Calculated properties

| compound | space group | case | measured | method | remark | result |
|---|---|---|---|---|---|---|
| NbAu2 | P6/mmm | +1% (0001) biaxial strain | - | PET-OMAD-S (machine-learned potential) | - | elastic strain energy 4.489 meV/atom; average of the two in-plane principal stresses (tension taken as positive) 4.187 GPa |
| Hf5S4 | I4/m | - | - | GGA-PBEsol | - | ΔH_f -1.24 eV per atom |
| H2TeNF5 | P21 | at 1.5 GPa | - | PBEsol+D3 | - | orientationally averaged effective hole mass (harmonic average) 4.117 m₀ |
| LiSeAsTe | Cm | - | - | optPBE-vdW | - | ΔH_f -0.43 eV per atom |
| LiTiRhGe | F-43m | - | - | RPA@r²SCAN | doubtful: it includes the strain energy of another functional's geometry | ΔH_f -0.73 eV per atom |
| VW3C2N2 | P3m1 | - | - | PET-OMat-S (machine-learned potential) | - | lowest zone-center optical phonon frequency (negative if imaginary) 87.79 cm^-1 |
| Y2PdZn | P4/mmm | - | - | SevenNet-l3i5 (machine-learned potential) | - | ΔH_f -0.64 eV per atom |
| Rb2MgCaF6 | Fm-3m | - | - | TPSSh | - | volume per atom 15.6 Å³/atom |
| L10 CoPt | P4/mmm | -2.25% (001) biaxial strain | unstrained CoPt (P4/mmm): net moment 1.2 μB/atom | DFT-LDA | - | magnetic moment per atom 1.01 Bohr magnetons per atom |
| TiSn3S7Se | R3m | - | - | r²SCAN | doubtful | orientationally averaged effective hole mass (harmonic average) 0.953 m₀ |
| InGaB2As4 | Cm | - | - | GGA-PBEsol | - | compression modulus 90 GPa |
| C10H4F3NO2S | P21/c | at 2 GPa | - | DD-r²SCANH | - | computed min. direct gap 5.107 eV |
| Mg6MnO8 | Fm-3m | +0.5% [001] uniaxial strain | - | GGA-PBEsol | - | theoretical density 3.720 g/cm³; average nearest-neighbor distance ⟨d_NN⟩ 2.007 Å; min. O–1NN distance 1.911 Å; longest O–neighbour distance in the first coordination sphere 2.109 Å; mean lateral strain ε_lat -0.116 % |
| MnCu2Ga | Fm-3m | started as Fm-3m | - | DFT-LDA | - | magnetic moment per atom 0.84 Bohr magnetons per atom |
| ZrMoSe2Te2 | P2/m | - | - | rVV10 | - | magnetic moment per atom 0.06 Bohr magnetons per atom |
| CSe2 | P42/mnm | at 3 GPa | - | r²SCAN+D4 | - | volume per atom 24.1 Å³/atom |
| CaPb2O5 | C2/c | - | - | r²SCAN | - | ΔH_f -1.51 eV per atom |
| NiCo2Si2 | Pmma | - | - | GGA-PBEsol | - | volume per atom 11.2 Å³/atom |
| BeMn3Te4 | P-4m2 | +2.25% strain along [110], no Poisson relaxation | - | r²SCAN | - | orientationally averaged effective hole mass (harmonic average) 0.775 m₀; largest local magnetic moment (spin contribution) 4.380 Bohr magnetons; elastic strain energy 2.584 meV/atom; σ (uniaxial, tension positive) 1.245 GPa |
| Fe5CoNi | R3m | +4.5% biaxial strain in the (10-10) plane, other dimensions held | - | r²SCAN | - | near-Fermi-level density of states (DOS, window half-width ≈ 0.2 eV) 0.841 states/eV per atom; spin polarization around the Fermi energy -68.94 %; largest local magnetic moment (spin contribution) 2.838 Bohr magnetons |
| Rh5Co | P-3m1 | - | - | optPBE-vdW | - | magnetic moment per atom 0.33 Bohr magnetons per atom |
| HfVSe3Te | P3m1 | - | - | rVV10 | - | volume per atom 24.9 Å³/atom |
| Sr2MnO3 | C2/c | -1% biaxial strain in the (001) plane | - | PET-OMat-S (machine-learned potential) | not the ground state | volume per atom 16.3 Å³/atom |
| BaSrY2O5 | P-1 | -1.5% biaxial strain in the (001) plane | - | HSE | - | computed band gap 4.54 eV |
| MgPt2Ni | P4/mmm | FM state | - | GGA-PBEsol | - | volume per atom 13.9 Å³/atom |
| CdN3 | P21/c | at 12 GPa | - | HSE03 | - | computed min. direct gap 0.878 eV |
| SrCrO2 | P4/mmm | - | - | PBE0 | - | largest local magnetic moment (spin contribution) 3.431 Bohr magnetons |
| Y3SiN | Cmcm | - | - | r²SCAN | - | longest Y–neighbour distance in the first coordination sphere 2.466 Å |
| Pd12AuSn3 | P4/mmm | +1% [001] uniaxial strain | - | r²SCAN | - | lattice parameter along the a axis 3.990 Å; c lattice constant 16.08 Å; theoretical density 11.87 g/cm³; average nearest-neighbor distance ⟨d_NN⟩ 2.807 Å; min. Pd–1NN distance 2.788 Å; longest Pd–neighbour distance in the first coordination sphere 2.865 Å |
| Hf3SnO8 | R-3m | at 15 GPa | - | r²SCAN+rVV10 | doubtful | electron effective mass m* 0.97 m₀ |
| CrSn2O6 | P42/mnm | -0.8% uniaxial strain along [110] | - | HSE | - | computed band gap 2.16 eV |
| CdI2 | - | two-dimensional (2D) nanosheet | - | GGA-PBEsol | - | orientationally averaged effective hole mass (harmonic average) 0.721 m₀ |